First-principles data

crystal	symmetry	system	theory	remark	result	experiment
WVO4	Cmmm	-	LDA	-	lowest optical phonon frequency at Γ (imaginary shown as negative) 140.2 cm^-1	-
L10 PdAu	P4/mmm, tetragonal	-	LDA	-	average electron speed at the Fermi level 5.048 10⁵ m/s	-
B1 ZnO	-	-	PBE0@PBE	-	calculated E<sub>g</sub> 3.16 eV	ZnO (wurtzite, P63mc): band gap = 3.35 eV (300 K, direct)
YNbO4	P2/c	(001) surface, 7.9 Å film	HSE06@PBE	-	calculated E<sub>g</sub> 5.60 eV	bulk YNbO4 (C2/c): band gap = 4.1 eV
CsCl-type VMn	-	-	LDA	-	lattice parameter along the a axis 2.812 Å	a = 2.9 Å (diffraction)
orthorhombic In<sub>2</sub>GaAs<sub>3</sub>	Imm2, orthorhombic	(1 0 0) facet, 8.4 Å film	PET-MAD-S 1.6+D3(BJ) (machine-learned potential)	-	E<sub>surf</sub> 0.70 J/m^2	-
Nb2S3Se	P3m1	Ta substituting for Nb (next to 6 S), 1 in 8	GFN1-xTB (tight binding)	doubtful: the cells may differ in a second way, such as a distortion that only some of them made, so their differences needn't come from the stated change	D(E) averaged from about 0.4 eV below to about 0.4 eV above E<sub>F</sub> 0.936 states/eV per atom	-
LaYNb2O8	C2	Ta substituting for Nb (site 2 of 2), 1 in 4	PBEsol	-	lattice parameter along the a axis 7.102 Å; length of lattice vector b 11.14 Å; lattice constant c 5.105 Å; mean dopant–neighbour distance over the 4 closest atoms 1.904 Å; atomic volume change ΔΩ/Ω<sub>0</sub> -0.055 %	-